Calculated properties

Q: What does r2SCAN+rVV10 give for Ni3Pt2Co2 (space group R-3m, #166)?
A: The D(E) averaged from about 0.2 eV below to about 0.2 eV above EF is 1.067 states/eV per atom, the spin polarization near EF is -72.21 % and the largest on-site spin moment is 2.069 μB.

Q: What does HSE06 give for ZnCdS2 (space group F-43m, #216)?
A: The computed width of the largest electronic gap close to EF is 2.463 eV and the computed E_LUMO − E_HOMO is 2.463 eV.

Task: estimate the MS1 result for a neutral Ti vacancy (site 1 of 2) in Ti3CrPt12 (space group P4/mmm) (32-atom cell).
Answer: D(E) averaged from about 0.4 eV below to about 0.4 eV above EF 0.679 states/eV per atom, spin polarization near EF 23.43 %, net spin magnetic moment per cell 6.579 μB and largest on-site spin moment 3.314 μB

Task: estimate the HSE06 result for a neutral N vacancy (site 1 of 2) in Hf2TiMo3N6 (space group P1) (36-atom cell).
Answer: D(E) averaged from about 0.4 eV below to about 0.4 eV above EF 0.245 states/eV per atom

Task: estimate the BEEF-vdW result for AgAlTe2 (space group I-42d).
Answer: V/N 32.2 Å³ per atom
As measured, it has a volume of 29.31 Å³/atom (diffraction).

Q: What does HSE06+D3(BJ) give for W4TeS7 (space group Pm, #6)?
A: The E_form is -0.73 eV atom⁻¹.

Q: What does GAM give for Lu incorporated on the Ba sublattice (LuBa) in RuLaBa2O6 (space group P-1, #2) (1 out of 6) (remark: not the ground state; doubtful: it includes the strain energy of another functional's geometry)?
A: The substitution energy E_sub is -0.09 eV.

Task: estimate the HSE06 result for the (1 0 1) surface of Cu8Co (space group I4/mmm, #139) (thickness t = 9.7 Å).
Answer: computed band gap 0.00 eV

Q: What does r2SCAN-L give for a neutral N vacancy (VN) in NbO-type MoN (24-atom simulation cell)?
A: The D(E) averaged from about 0.4 eV below to about 0.4 eV above EF is 0.462 states/eV per atom.

Q: What does r2SCAN give for Si incorporated on the As sublattice (SiAs) in Ga4N3As (space group Pm, #6) (1 out of 4)?
A: The substitution energy E_sub is 0.91 eV.

Q: What does PET-OMat-S (machine-learned potential) give for CoMn2Fe6 (space group R-3, #148)?
A: The V/N is 11.3 Å³ per atom.

Task: estimate the PBEsol result for a sheet of WMoO6 (space group Pm) (1 layer) (remark: doubtful).
Answer: E_vac − E_CBM 7.54 eV

Q: What does PBEsol give for Mg incorporated on the Fe sublattice (MgFe) (site 1 of 3) in GaFe (space group R-3m, #166) (1 out of 13)?
A: The lattice parameter a is 12.39 Å, the unit-cell parameter c is 7.561 Å, the mean dopant–neighbour distance over the 12 closest atoms is 2.547 Å and the volume change per atom is 2.364 %.

Task: estimate the PBEsol result for In substituting for Ir in Zr3IrRhAuZn3 (space group P3) (1 in 6).
Answer: D(E) averaged from about 0.4 eV below to about 0.4 eV above EF 0.583 states/eV per atom

Task: estimate the HSE06 result for the (010) surface of Cd4HgS3Te2 (space group Cm) (6.5 Å film).
Answer: average nearest-neighbor distance 2.555 Å, vertical distance between the film's topmost and bottommost nuclei 5.063 Å and shortest interatomic distance 2.467 Å

Q: What does revTPSS give for the (110) surface of ZrRuIrAl (space group F-43m) (6.6 Å film) (remark: doubtful: it includes the strain energy of another functional's geometry)?
A: The surface energy σ is 2.54 J m-2.